First-principles data

Crystal  Space group  System  Theory  Remark  Result  experiment
monoclinic ordered Zr0.25Ti0.75O2  No. 3  +0.8% [001] uniaxial strain  rigid-ion Morse (force field)  -  mean atomic volume 11.0 Å^3/atom  -
ReMoS4  -  free-standing 2D crystal, uniaxial strain of +0.5% parallel to the shortest primitive vector  DFT (PBEsol)  without LO-TO splitting  maximum zone-center phonon frequency (no LO-TO splitting) 413 1/cm  -
trigonal Co9WTaTi  No. 156  -  DFT-LDA  -  density of states within about 0.4 eV of the Fermi energy 1.104 states/eV per atom  -
orthorhombic SiC3  No. 25  P = 2 GPa  PBE+D3(BJ)  -  distance from carbon to the furthest atom in its first coordination sphere 1.677 Å; volume strain ε_V -4.607 %  -
TiHf2Si6  C222  -  PET-OMat-S (machine-learned potential)  -  formation energy per atom -0.45 eV atom⁻¹  -
hexagonal FePd  No. 187  -  revPBE  -  computed electronic band gap 0.00 eV  -
rhombohedral Bi  R-3m  -1.5% biaxial strain in the (0001) plane, other dimensions held  rSCAN  -  density of states within about 0.2 eV of the Fermi energy 0.081 states/eV per atom; strain energy 5.080 meV atom⁻¹; direction-averaged in-plane stress σ_ip (positive for tension) -1.518 GPa  -
cubic Cr2CuSe4  No. 227  -  r2SCAN meta-GGA  -  density of states within about 0.4 eV of the Fermi energy 0.284 states/eV per atom; spin polarization near E_F 52.64 %; highest spin moment of any atom 2.977 μ_B  ordered moment 2.64 μB (for Cr, by polarised neutron diffraction, on a single crystal)
monoclinic ordered Sn0.5Si0.5O2  No. 7  +1% isotropic strain within the (001) plane  r2SCAN meta-GGA  -  strain energy 0.313 meV atom⁻¹; direction-averaged in-plane stress σ_ip (positive for tension) 0.678 GPa  -
trigonal HfSi7C8  No. 156  -  HSE06@PBE  -  computed E_g^dir 1.827 eV  -
orthorhombic BaSi2  Pnma  -  HSE06 hybrid DFT  -  computed E_g^dir 1.360 eV  BaSi2 (Pnma): smallest direct gap 1.39 eV (film, 500 nm, 295 K, direct absorption edge from photocurrent spectrum)
rhombohedral ordered AlAs0.5Sb0.5  No. 160  -  DFT (PBE)  -  mean atomic volume 27.2 Å^3/atom  -
tetragonal Ru9NbTaTi  No. 99  -  r2SCAN meta-GGA  -  density of states within about 0.4 eV of the Fermi energy 1.119 states/eV per atom  -
fcc Pt  -  -  WC  -  density of states within about 0.2 eV of the Fermi energy 1.790 states/eV per atom; average Fermi velocity 4.306 10⁵ m/s  -
tetragonal MnCuAs  -  -3% isotropic strain within the (001) plane  MACE-MPA-0 (machine-learned potential)  -  strain energy 6.537 meV atom⁻¹; direction-averaged in-plane stress σ_ip (positive for tension) -2.648 GPa  -
monoclinic SnIn2Cd3O8  No. 8  -  LAK  -  mean atomic volume 14.8 Å^3/atom  -